Q: What does rSCAN give for InAlO3 in P63/mmc (at 3 GPa)?
A: The electron effective mass is 0.30 m_0.

Q: What does HSE06@PBE give for AuCs3S in P63/mmc?
A: The calculated minimum direct band gap is 2.722 eV.

Q: What does HSE06@PBE give for ZnSnO2 in Pmm2?
A: The calculated minimum direct band gap is 1.949 eV.

Task: estimate the r2SCAN+D3(BJ) result for AsScSe2Te in R3m.
Answer: hole eff. mass (directional harmonic avg.) 0.178 m_0

Task: estimate the PBE+D3(BJ) result for chromium difluoride in P21/c (-1.2% isotropic strain within the (100) plane) (remark: without LO-TO splitting).
Answer: ω_max(Γ) 489 cm^-1

Q: What does rVV10 give for ZnSn2CdO4 in P4mm?
A: The V/N is 16.1 Å³ per atom.

Task: estimate the vdW-DF result for LuAgS2 in R-3m.
Answer: K_0 61 GPa

Q: What does SevenNet-l3i5 (machine-learned potential) give for Ga4PAs3 in Cm (remark: without LO-TO splitting)?
A: The ω_max(Γ) is 318 cm^-1.

Q: What does GGA-PBEsol give for ZrGeSi in C2/c?
A: The density of states N(E) averaged over approximately E_F ± 0.2 eV is 0.321 states/eV per atom.

Q: What does PBEsol+D3(BJ) give for orthorhombic hydrogen chloride?
A: The calculated minimum direct band gap is 5.627 eV.

Task: estimate the GGA-PBE result for Ni3PdSi4 in Pm (+2% (100) biaxial strain, out-of-plane dimension fixed).
Answer: density of states N(E) averaged over approximately E_F ± 0.2 eV 0.338 states/eV per atom and mean in-plane stress (negative in compression) 6.130 GPa

Q: What does EDIP (force field) give for 21R-carborundum (+1.2% isotropic strain within the (0001) plane)?
A: The strain energy is 4.663 meV per atom and the mean in-plane stress (negative in compression) is 5.917 GPa.

Task: estimate the GGA-PBEsol result for Sm-123 in Pmmm (-1.2% isotropic strain within the (001) plane).
Answer: unit-cell parameter a 3.758 Å, unit cell dimension b 3.829 Å, unit-cell parameter c 11.65 Å, density ρ 7.209 g cm⁻³, mean nearest-neighbor separation 2.057 Å and minimum distance from Ba to its nearest neighbors 2.692 Å
When Ba2SmCu3O7 (Pmmm) is measured, a = 3.85, b = 3.906, c = 11.734 Å (diffraction, on the paper's own axes).

Task: estimate the GGA-PBE result for gamma-germanium(IV) nitride.
Answer: relative energy vs. the P31c polymorph 106.9 meV per atom

Task: estimate the GGA-PBEsol result for a sheet of PtS2 (remark: without LO-TO splitting).
Answer: ω_max(Γ) 335 cm^-1

Task: estimate the RPBE result for NiRuTi2Si2 in P21/m (remark: doubtful: it includes the strain energy of another functional's geometry).
Answer: E_form -0.80 eV atom⁻¹

Q: What does r²SCAN give for Sn2SrSb2 in P-3m1?
A: The V/N is 34.0 Å³ per atom.

Q: What does PBE+D3(BJ) give for HfZr3S2Se6 in Pm?
A: The unit-cell parameter a is 6.413 Å, the unit cell dimension b is 3.703 Å, the unit-cell parameter c is 11.99 Å, the density ρ is 5.775 g cm⁻³, the mean nearest-neighbor separation is 2.612 Å and the β angle of the conventional unit cell is 90.01 degrees.

Task: estimate the PBE+D3(BJ) result for InB5N4P2 in Amm2.
Answer: E_form 0.01 eV atom⁻¹

Task: estimate the vdW-DF2 result for Mo2WS6 in Cm (+3% (001) biaxial strain, out-of-plane dimension fixed) (remark: doubtful).
Answer: electron effective mass 0.59 m_0

Task: estimate the MACE-MPA-0 (machine-learned potential) result for SnZr2GeO8 in I-42m.
Answer: VRH shear modulus G 66.65 GPa, Hill-averaged Young's modulus 180.4 GPa, C11 366.3 GPa, C12 153.0 GPa, C13 126.8 GPa and C33 311.5 GPa

Task: estimate the GGA-PBEsol result for In2Ti3Zr3C2 in P4mm (remark: doubtful: it includes the strain energy of another functional's geometry).
Answer: E_form -0.57 eV atom⁻¹

Q: What does GGA-PBE give for V2ZrMoSi4 in Pmm2?
A: The density of states N(E) averaged over approximately E_F ± 0.2 eV is 0.645 states/eV per atom.

Task: estimate the WC result for yttrium dialuminide in Fd-3m.
Answer: density of states N(E) averaged over approximately E_F ± 0.2 eV 0.618 states/eV per atom